Simulation summary

Calculations on NaSc2NbO6 [P4mm] with LDA yield a volume of 13 Å³/atom. With PBEsol, we obtain for monoclinic O4TiZr [Cm] a volume of 13 Å³/atom. With PBE, we obtain for monoclinic GeO7Sc2Si [Cm] a volume of 12 Å³/atom. In experiments on N2OSi2 (Cmc21), the volume is 11.82 Å³/atom (diffraction). Calculations on sinoite (N2OSi2) with PET-OMAD-S (machine-learned potential) yield a volume of 12 Å³/atom. Calculations on monoclinic GeN8Si5 [Pm] (biaxially strained by -0.75% in the (001) plane) with PBE yield a volume of 11 Å³/atom. With PET-OMat-S (machine-learned potential), we obtain for rhombohedral CdN2Ti [R-3m] (biaxially strained by -0.8% in the (0001) plane) a volume of 11 Å³/atom. Calculations on tetragonal Fe5Ni2Pt3 [P4/mmm] with PBEsol yield a volume of 12 Å³/atom. Calculations on orthorhombic O6Si2Ti [C222] (biaxially strained by +0.75% in the (001) plane) with r2SCAN yield a volume of 16 Å³/atom.